Simulation summary

DFT-HSE06 predicts that potassium copper sulfide (KCu4S3) [P4/mmm, no. 123] (-1% equibiaxial strain in (001)) has a V/N of 17.5 Å^3/atom.
DFT-PBEsol predicts that Co4PdCu intermetallic [Cm, no. 8] has a V/N of 11.4 Å^3/atom.
DFT-PBEsol predicts that Rb5RhSeO2 [P4/mmm, no. 123] has a V/N of 31.6 Å^3/atom.
DFT-r2SCAN gives NiAg8In5 intermetallic [Amm2, no. 38] (-1% equibiaxial strain in (001)) a V/N of 18.4 Å^3/atom.
SevenNet-0 (machine-learned potential) gives copper molybdenum oxide (Cu6MoO8) [Pm-3, no. 200] a V/N of 11.3 Å^3/atom.
DFT-PBEsol gives lithium scandium rhodium antimonide (LiScRhSb) [F-43m, no. 216] a V/N of 16.1 Å^3/atom.
r2SCAN+D3(BJ) predicts that C6H10N22O4 [P-1, no. 2] (at 3 GPa) has a V/N of 8.6 Å^3/atom. Measurements on C6H10N22O4 (P-1) at ambient pressure find a volume of 10.11 Å³/atom (173 K, diffraction).
r2SCAN+D3(BJ) predicts that sodium tantalum iodide (NaTaI6) [C2/m, no. 12] (-2% equibiaxial strain in (010)) has a V/N of 37.7 Å^3/atom.
DFT-r2SCAN gives L12 Ni3Sn [Pm-3m] a V/N of 12.6 Å^3/atom. Experiment gives Ni3Sn (Pm-3m) a volume of 13.03 Å³/atom (diffraction).
EAM (force field) gives L12 titanium trialuminide [Pm-3m, no. 221] (uniaxial strain ∥ [110]: -3%) a V/N of 16.4 Å^3/atom.
r2SCAN+D3(BJ) gives silver gallium diselenide [Ibam, no. 72] a V/N of 22.7 Å^3/atom. In the lab, AgGaSe2 (I-42d) shows a volume of 24.26 Å³/atom (diffraction).
r2SCAN+rVV10 predicts that barium strontium tin oxide (Ba3SrSn2O6) [P-3m1, no. 164] has a V/N of 19.7 Å^3/atom.
DFT-PBEsol predicts that tetragonal scheelite bismuth orthovanadate [I4_1/a, no. 88] (uniaxial strain ∥ [001]: -1%) has a V/N of 12.5 Å^3/atom. As measured, unstrained BiVO4 (Pbcn) has a volume of 13.46 Å³/atom (diffraction).
PET-OMat-S (machine-learned potential) predicts that In3BP2As2 [Cmm2, no. 35] has a V/N of 23.4 Å^3/atom.
DFT-HSE06 predicts that Mn6GaSn [P4/mmm] (remark: not the ground state; doubtful) has a V/N of 18.1 Å^3/atom.
EAM (force field) predicts that ZrGa2-type TiAl2 (at 3 GPa) has a V/N of 16.4 Å^3/atom. Experimentally, TiAl2 (Cmmm) at ambient pressure has a volume of 16.09 Å³/atom (diffraction).
MS-PBEl gives YScAu2Si2 [P3m1] a V/N of 19.0 Å^3/atom.
PET-OMAD-S (machine-learned potential) gives Mg2Zn2STe3 [R3m, no. 160] a V/N of 28.0 Å^3/atom.
MACE-MPA-0 (machine-learned potential) gives MnNi5Cu6 intermetallic [Immm, no. 71] (at 3 GPa) a V/N of 11.5 Å^3/atom.
DFT-r2SCAN predicts that TaCr8 [I4/mmm] has a V/N of 12.0 Å^3/atom.
DFT-PBEsol gives palladium platinum germanide (Pd2Pt4Ge3) [Amm2, no. 38] a V/N of 15.1 Å^3/atom.
DFT-PBEsol gives MoPt2 intermetallic [Immm, no. 71] (-2% equibiaxial strain in (010)) a V/N of 14.6 Å^3/atom. In the lab, unstrained MoPt2 (Immm) shows a volume of 14.77 Å³/atom (diffraction).
MACE-MPA-0 (machine-learned potential) gives strontium magnesium telluride (Sr4MgTe5) [I4/mmm, no. 139] a V/N of 35.9 Å^3/atom.
GAM gives mercury nickel silicide (Hg3Ni4Si) [P4/mmm, no. 123] (at 9 GPa) a V/N of 13.8 Å^3/atom.